LuNi2Si2 [I4/mmm], (001)-plane biaxial strain: -3% by DFT-r2SCAN => unit cell dimension a 3.773 Å, unit-cell parameter c 9.722 Å, density 8.363 g/cm3, mean nearest-neighbor separation 2.393 Å, smallest first-neighbour distance of silicon 2.262 Å, first-shell Si bond distance (max.) 2.365 Å
LuOI [P4/nmm], (001)-plane biaxial strain: -2% by PBE+D3(BJ) => unit cell dimension a 3.778 Å, unit-cell parameter c 9.203 Å, density 8.037 g/cm3, mean nearest-neighbor separation 2.553 Å, smallest first-neighbour distance of iodine 3.273 Å, first-shell I bond distance (max.) 4.165 Å; vs expt.: unstrained LuOI (P4/nmm): a = 3.85 Å